With GGA-PBEsol, we obtain for triclinic Na₃LiZn₂Ge₂Se₈ [P1] a formation enthalpy of -0.69 eV/atom.
With r2SCAN+D3(BJ), we obtain for hexagonal LaPt₂Zn₃ [P6/mmm] a density of states within about 0.2 eV of the Fermi energy of 0.412 states/eV per atom.
With GGA-PBEsol, we obtain for tetragonal CuTlSe₂ [P4̄m2] a c44 of 26.56 GPa, a polycrystalline Poisson's ratio ν (Hill average) of 0.352, a longitudinal sound velocity vl (polycrystalline) of 3.383 km/s, a transverse acoustic velocity vT in polycrystalline form of 1.619 km/s and a Debye temperature from elastic wave velocities of 184.8 K.
With r2SCAN+rVV10, we obtain for rhombohedral ordered Sn₀.₂Ge₀.₄Si₀.₄ [R3m] (remark: doubtful: it includes the strain energy of another functional's geometry) a formation enthalpy of 0.10 eV/atom.
Calculations on tetragonal Ga₃P₂As [I4̄m2] (-3% biaxial strain in the (001) plane) with DD-r2SCANH yield a computed minimum direct energy gap of 2.393 eV.
With PET-OMat-S (machine-learned potential), we obtain for half-Heusler ZrNiGe (-1.5% biaxial strain in the (001) plane) a strain energy of 6.978 meV/atom and an average of the two in-plane principal stresses (tension taken as positive) of -4.478 GPa.
Calculations on cubic Mg₃Ca [Fm3̄m] with optB88-vdW yield an average volume per atom of 25.6 Å3/atom.
With vdW-DF3-opt2, we obtain for rhombohedral GeI₂ [R3̄m] an average volume per atom of 35.6 Å3/atom. Experimentally, GeI2 (P-6m2) has a volume of 32.94 Å³/atom (diffraction).